How well do first-principles methods describe NaSn(C2O4)F·H2O (P-1)?

### Volume
| source | value | notes |
|---|---|---|
| lab | 12.86 Å³/atom | 300 K, diffraction |
| r2SCAN+rVV10 | 12.08 Å³/atom | calculated |